DFT (PBEsol) gives Sr4Sb2O [I4mm] (-1% [001] uniaxial strain) a lowest optical phonon at the zone centre (negative if imaginary) of 41.83 cm⁻¹.
r2SCAN meta-GGA predicts that ordered Ge0.5Si2.5C [Amm2] (at 3 GPa) has a lattice constant a of 3.413 Å, a lattice constant b of 6.924 Å, a lattice constant c of 10.01 Å, a density of 3.329 g/cm³, a mean distance to the nearest neighbour of 2.058 Å and a shortest distance from Si to its first shell of neighbours of 1.974 Å.
optB88-vdW predicts that Zn3HgSeTe3 [Pmm2] has a theoretical smallest direct gap of 0.218 eV.
PET-OMat-S+D3(BJ) (machine-learned potential) predicts that Li3ClI2 [Imm2] (-1.5% biaxial strain in the (001) plane) has a volume of 26.4 Å³/atom.
PET-MAD-S 1.6 (machine-learned potential) gives ZnMgY2Cs2Se6 [Amm2] a volume of 31.2 Å³/atom.
r2SCAN meta-GGA gives VHfB4 [Pmmm] (SL with (m, n) = (1, 1)) a formation energy of -0.85 eV/atom.
PET-OMAD-S (machine-learned potential) predicts that AgKTe [P-6m2] (remark: without LO-TO splitting) has a highest zone-center phonon frequency of 147 cm-1.
GW (G0W0 from r2SCAN) predicts that Cu2BeGeTe3Se [P1] has a theoretical band gap of 0.54 eV.
DFT (PBEsol) gives Pd2ZrCeSb2 [C2/m] (-3% [11-20] uniaxial strain) a volume of 21.0 Å³/atom.
GFN1-xTB (tight binding) gives WNb3SSe7 [P3m1] (remark: doubtful: it relaxed to a cell whose proportions differ from the given one's by over 8%) a volume of 17.8 Å³/atom.
PET-OMat-S (machine-learned potential) predicts that GaAl4N2As3 [R3m] has a bulk modulus of 85 GPa.
HSE06 hybrid DFT predicts that Ir3CoSb4TeSe3 [R3] has a formation energy of -0.52 eV/atom.
r2SCAN+D3(BJ) predicts that ordered Zr0.5Ti0.5C [P-3m1] has a density of states within about 0.2 eV of the Fermi level of 0.145 states/eV per atom.
RS-DDH predicts that beta-copper mercury iodide (-3% [001] uniaxial strain) has a theoretical smallest direct gap of 2.108 eV. Experiment gives Cu2HgI4 (I-42m) a band gap of 1.96 eV (film, optical measurement).
PBEsol+D3(BJ)+SOC gives Cs2Li4PSb [Pmm2] (remark: without LO-TO splitting) a highest zone-center phonon frequency of 474 cm-1.
HSE06 hybrid DFT gives Mg2Zn2SeTe3 [R3m] (+2% [11-20] uniaxial strain, lateral dimensions fixed) (remark: without LO-TO splitting) a highest zone-center phonon frequency of 284 cm-1.
DFT-LDA gives SnCuZr [P63mc] a lowest optical phonon at the zone centre (negative if imaginary) of 95.26 cm⁻¹.
HSE12s+SOC predicts that NaKCs2OAt2 [Immm] has an elastic Debye temperature of 93.20 K.
DFT (PBEsol) gives Zn5CdS4Se2 [P3m1] (remark: without LO-TO splitting) a highest zone-center phonon frequency of 332 cm-1.
vdW-DF-cx gives ScHBrI [R3m] a volume of 21.2 Å³/atom.
LDA (VWN) predicts that RuNbSi [P-6m2] (+3% biaxial strain parallel to (10-10), zero out-of-plane strain) has a density of states within about 0.2 eV of the Fermi level of 0.581 states/eV per atom and a mean Fermi velocity of 4.891 10⁵ m/s.
DFT (PBEsol) predicts that ordered Ga0.4Al0.6N [R3m] (-3.6% equibiaxial strain in (0001)) (remark: without LO-TO splitting) has a highest zone-center phonon frequency of 868 cm-1.
DFT-LDA predicts that ZnNiRhCa2 [Imm2] (at 9 GPa) has a density of states within about 0.2 eV of the Fermi level of 0.409 states/eV per atom.
B3PW91 predicts that AuNaP2 [Cm] has a theoretical band gap of 1.00 eV.